{"compound": "Sr2Mn2O5", "space_group": "Pbam", "method": "r²SCAN+U", "atomic volume [Å³/atom]": 13, "measured": "volume = 12.58 Å³/atom (diffraction)"}
{"compound": "C16 K1 Li1 Ni7 Ra7", "space_group": "No. 6", "method": "r²SCAN", "atomic volume [Å³/atom]": 22}